We ran PBEsol on α-cristobalite GeO2 in P4_12_12 and found that its volume is 14.9 Å^3/atom. In experiments on GeO2 (P42/mnm), the volume is 9.23 Å³/atom (diffraction). We ran PBEsol on Zn5Mg2O7 in R3m and found that its electron effective mass is 0.20 m0. When FeKSSe in Cc ((001) biaxial strain, ε = +2.4%) is calculated with PBE (remark: not the ground state), the a-axis length is 7.345 Å, the unit-cell parameter b is 11.83 Å, the c-axis lattice parameter is 5.455 Å, the mass density is 3.136 g/cm^3, the mean nearest-neighbour distance is 2.504 Å and the d_min(Se–first shell) is 2.331 Å. When ZnMgO2 in R-3m is calculated with PBEsol (remark: doubtful: it includes the strain energy of another functional's geometry), the relative energy vs. the Pmn21 polymorph is -9.19 meV/atom.